DFT results

ordered Ba0.5Sr0.5Hf0.5Zr0.5O3 (#47); PBE; calculated E_gap 3.42 eV
zincblende GaN, pressure: 3 GPa; r2SCAN; harmonic mean of the directional hole effective masses 0.386 mₑ; vs expt.: GaN (P63mc) at ambient pressure: hole mass 0.6 m_e (density-of-states)
HInO2 (#58); LDA; heat of formation -1.76 eV atom⁻¹
AgMg2Ge (#216); PBE; heat of formation 0.01 eV atom⁻¹
Pb2ZrTiO6 (Pmm2), +3% biaxial strain in the (001) plane; PBEsol (remark: doubtful: the cells may differ in a second way, such as a distortion that only some of them made, so their differences needn't come from the stated change); mean NN distance 2.018 angstrom; shortest Ti nearest-neighbour distance 1.812 angstrom; longest Ti bond length in the first coordination shell 2.254 angstrom; out-of-plane strain ε⊥ for the (001) orientation -4.529 %
Cd3Au (#221), under biaxial strain of +1.6% in the (001) plane, other dimensions fixed; PBEsol; mean NN distance 3.029 angstrom; shortest Cd nearest-neighbour distance 3.029 angstrom; longest Cd bond length in the first coordination shell 3.053 angstrom
Cd2SrAs2 (#164), cell parameters taken from SrCd2P2; PBEsol; mean NN distance 2.728 angstrom; average nearest-neighbor distance at the 7-coordinate As site 2.838 angstrom
AlGa2ScO6 (#146); SevenNet-l3i5 (machine-learned potential); bulk modulus B0 191 GPa
ordered Mg0.5Zn0.5O (#26), uniaxial strain ∥ [100]: +2%; rigid-ion Morse (force field); lowest optical phonon frequency at Γ (imaginary shown as negative) 101.8 cm-1
Sn2Ag (#225); PBEsol (remark: without LO-TO splitting); maximum zone-center phonon frequency (no LO-TO splitting) 120 cm-1
NbW2MoSe8 (Pmm2), -3% uniaxial strain along [001]; LDA; calculated E_gap 0.00 eV
Ga5Sb4Bi (I-4m2); PBE; crystal density 5.656 g/cm3; mean NN distance 2.705 angstrom; length of lattice vector a 4.430 angstrom; unit-cell parameter c 31.25 angstrom; average nearest-neighbor distance at the 4-coordinate Ga site 2.711 angstrom
HfCSi (Fdd2), at 1.5 GPa; PBE; density of states within about 0.2 eV of the Fermi energy 0.232 states/eV per atom
W5Nb2 (#12), uniaxial strain ∥ [100]: +1%; PBEsol; length of lattice vector a 9.636 angstrom; unit cell dimension b 4.483 angstrom; unit-cell parameter c 5.264 angstrom; crystal density 16.23 g/cm3; mean NN distance 2.741 angstrom; shortest Nb nearest-neighbour distance 2.744 angstrom
Ni2GaAl (P4/mmm); RPBE; density of states within about 0.2 eV of the Fermi energy 0.443 states/eV per atom; avg. Fermi velocity vF 6.729 10⁵ m/s
γ-CuI (#216), pressure: 4 GPa; GW (G₀W₀@PBE); calculated minimum direct band gap 1.929 eV; vs expt.: CuI (F-43m) at ambient pressure: band gap 2.95 eV
Sr3Hf2ZrO9 (P4/mmm); PBE; length of lattice vector a 4.150 angstrom; unit-cell parameter c 12.45 angstrom; crystal density 6.619 g/cm3; mean NN distance 2.243 angstrom
NiO, sheet; HSE06 (remark: doubtful: the run may have ended in a false, metastable or unconverged electronic or spin state); largest local spin magnetic moment μ_spin 0.918 μ_B
ordered ZnS0.2Se0.6Te0.2 (#44), +3% (001) biaxial strain; Stillinger-Weber (force field); average volume per atom 24.0 Å3/atom
HfZr3Se8 (P-4m2); PBEsol; average volume per atom 23.2 Å3/atom
chalcopyrite ZnGeAs2 (#122), under uniaxial strain of +1.5% in the [001] direction, other dimensions fixed; PET-OMat-S (machine-learned potential) (remark: without LO-TO splitting); maximum zone-center phonon frequency (no LO-TO splitting) 253 cm-1; vs expt.: unstrained ZnGeAs2 (I-42d): highest zone-centre phonon 276 cm⁻¹ (room-temperature micro-Raman)
YSc4InN6 (Cm), +3.6% shear strain between [010] and [001]; PBEsol; mean NN distance 2.224 angstrom; shortest Sc nearest-neighbour distance 2.176 angstrom; longest Sc bond length in the first coordination shell 2.369 angstrom
ordered W0.5Mo0.5SeTe (#187), -1.2% (0001) biaxial strain; rev-vdW-DF2; length of lattice vector a 3.377 angstrom; unit-cell parameter c 13.63 angstrom; crystal density 8.549 g/cm3; mean NN distance 2.635 angstrom; shortest W nearest-neighbour distance 2.715 angstrom; longest W bond length in the first coordination shell 2.715 angstrom
TiAl3-type Ni3Ta; EAM (force field); average volume per atom 11.9 Å3/atom; vs expt.: volume 12.26 Å³/atom (diffraction)
Zn5Pd5EuK (#35); PBEsol; heat of formation -0.44 eV atom⁻¹
Cd9Fe3Si (#194); PBE; length of lattice vector a 8.237 angstrom; unit-cell parameter c 8.199 angstrom
cubic TiBaO3 (#221); rigid-ion Morse (force field); polycrystalline shear modulus in the Voigt-Reuss-Hill approximation 87.75 GPa; VRH Young's modulus 223.2 GPa; elastic stiffness coefficient c11 227.4 GPa; elastic stiffness coefficient c12 130.5 GPa; elastic stiffness coefficient c44 130.5 GPa; vs expt.: Young's modulus 120 GPa (cubic, ceramic, above Tc), C11 214 GPa (cubic), C12 140 GPa (cubic), C44 108 GPa (cubic, single crystal, paraelectric phase); TiBaO3 (P4mm): shear modulus 38 GPa (ceramic, 298 K, about 99% dense, ultrasonic)
GaNaSe2 (#140); PET-OMat-S (machine-learned potential); heat of formation -0.84 eV atom⁻¹
MoSSe (P-6m2), -0.8% biaxial strain in the (0001) plane; PET-MAD-S 1.6+D3(BJ) (machine-learned potential); strain-induced change in total energy 1.830 meV/atom; mean in-plane normal stress in the tension-positive convention -1.959 GPa
WO2, sheet; LDA; VBM depth below vacuum 6.54 eV
AuScSSe (R3m); SevenNet-l3i5 (machine-learned potential) (remark: doubtful: it relaxed to a cell whose proportions differ from the given one's by over 8%); elastic stiffness coefficient c44 2.30 GPa
Zn3In2S6 (P3m1), +2.25% uniaxial strain along [1-100]; r2SCAN+D3(BJ); strain-induced change in total energy 2.771 meV/atom; σ_uniaxial (tensile > 0) 1.853 GPa